Simulation summary

When Cs2SbOCl5 (I4mm) is calculated with TM (remark: doubtful), the orientationally averaged effective hole mass (harmonic average) is 3.758 m0.
We ran LDA (VWN) on 1T-NbTe<sub>2</sub> and found that its computed E<sub>gap</sub> is 0.0 eV. In the lab, NbTe2 (phase not stated) shows a band gap of 0 eV (metallic, no gap).
When Co<sub>3</sub>Si (#194) (+1.2% [0001] uniaxial strain) is calculated with r2SCAN (remark: without LO-TO splitting), the top zone-centre optical mode is 360 cm^-1.
When Al<sub>8</sub>CoTi<sub>2</sub> (#123) is calculated with PBEsol, the E<sub>f</sub> is -0.4 eV per atom.
When Be2Zn5S5Te2 (R3m) is calculated with PBEsol, the stiffness matrix element C33 is 151.2 GPa, the stiffness matrix element C44 is 25.28 GPa, the Voigt-Reuss-Hill Poisson ratio ν<sub>VRH</sub> is 0.304, the longitudinal sound speed in the polycrystalline material is 4.985 km/s, the aggregate shear-wave velocity V<sub>S</sub> is 2.644 km/s and the Debye temperature derived from elastic moduli is 323.4 K.
When Ca<sub>2</sub>BaI<sub>4</sub>Br<sub>2</sub> (#5) is calculated with PBEsol, the cell volume per atom is 41 Å³ per atom.
When AgInC4P2N2 (Cmm2) is calculated with PBEsol, the density ρ is 2.013 g/cm3, the ⟨d<sub>NN</sub>⟩ is 1.513 angstrom, the cell parameter a is 8.817 angstrom, the cell length b is 10.14 angstrom, the unit-cell edge length c is 6.656 angstrom and the mean In-site bond distance (CN = 4) is 2.149 angstrom.
We ran PET-MAD-S 1.6 (machine-learned potential) on Hg2Zn3S2Te3 (R3m) and found that its cell volume per atom is 27 Å³ per atom.
We ran rev-vdW-DF2 on SiSb<sub>2</sub>Se<sub>4</sub> (#166) (keeping the SiSb<sub>2</sub>Te<sub>4</sub> lattice) (remark: doubtful: the gap is so narrow that the bands may be crossed or inverted) and found that its computed lowest direct band-gap energy E<sub>dir</sub> is 0.596 eV.
We ran HISS on CuNiIrBa (#160) (under biaxial strain of +1.6% in the (0001) plane) and found that its cell volume per atom is 21 Å³ per atom.
When AlCuNiSc (#216) is calculated with MACE-MPA-0 (machine-learned potential), the G<sub>VRH</sub> is 47.00 GPa, the VRH Young's modulus is 123.7 GPa, the stiffness matrix element C11 is 156.1 GPa, the stiffness matrix element C12 is 90.29 GPa, the stiffness matrix element C44 is 59.73 GPa and the Voigt-Reuss-Hill Poisson ratio ν<sub>VRH</sub> is 0.316.
We ran HSE06 on GaIn<sub>2</sub>NaI<sub>4</sub> (#10) (+1.5% [001] uniaxial strain, lateral dimensions fixed) and found that its computed E<sub>gap</sub> is 1.9 eV.
When Sc<sub>2</sub>O (#186) is calculated with PBEsol, the cell volume per atom is 15 Å³ per atom.
When GaZnSrGe<sub>2</sub> (#119) is calculated with r2SCAN, the stiffness matrix element C33 is 80.45 GPa, the stiffness matrix element C44 is 36.63 GPa, the isotropically averaged Drude plasma energy is 4.864 eV, the intraband plasma energy for polarisation parallel to the basal plane is 5.606 eV, the Drude plasma frequency for light polarized along c is 2.848 eV and the direction-averaged ρλ is 19.85 10⁻¹⁶ Ω m².
When InGa2AlP4 (P3m1) is calculated with PBE0, the computed lowest direct band-gap energy E<sub>dir</sub> is 2.561 eV.
We ran r2SCAN on B-Ta<sub>2</sub>O<sub>5</sub> (at 9 gigapascals) and found that its cell volume per atom is 11 Å³ per atom. In experiments on Ta2O5 (Pmmm) at ambient pressure, the volume is 12.73 Å³/atom (diffraction).